Computed values

tetragonal ordered Cd0.5Zn0.5Te (space group #140) by PET-OMAD-S (machine-learned potential) → cell volume per atom 25 Å³ per atom
cubic ordered Ge0.5Si0.5O2 (space group #216) by PET-MAD-S 1.6 (machine-learned potential) → cell volume per atom 19 Å³ per atom
tetragonal bismuth oxyselenide (Bi2O2Se) (space group #139), biaxially strained by +1.6% in the (001) plane by MACE-MPA-0 (machine-learned potential) → cell volume per atom 19 Å³ per atom; vs lab value: unstrained Bi2O2Se (I4/mmm): volume 18.49 Å³/atom (diffraction)
AlBNP (space group P-6m2) by PBE+D3(BJ) → cell volume per atom 14 Å³ per atom
rosiaite-type strontium metaantimonate by GGA-PBE → cell volume per atom 15 Å³ per atom; vs lab value: volume 14.35 Å³/atom (294 K, diffraction)
rhombohedral SrSiS3 (space group #160) by rev-vdW-DF2 → cell volume per atom 21 Å³ per atom
Ca2ScNbO6 (space group P4/mmm) by GGA-PBEsol → cell volume per atom 13 Å³ per atom
trigonal InGaAlSb3 (space group #156) by GGA-PBE → cell volume per atom 32 Å³ per atom
Hf2PtGa (space group Pmmm) by MACE-MPA-0 (machine-learned potential) → cell volume per atom 18 Å³ per atom
rhombohedral TaWC2 (space group #166) by PET-OMAD-S (machine-learned potential) → cell volume per atom 11 Å³ per atom
PbSc2NbO6 (space group R32) by GGA-PBE → cell volume per atom 13 Å³ per atom
rhombohedral SnGeSSe (space group #160) by SCAN → cell volume per atom 24 Å³ per atom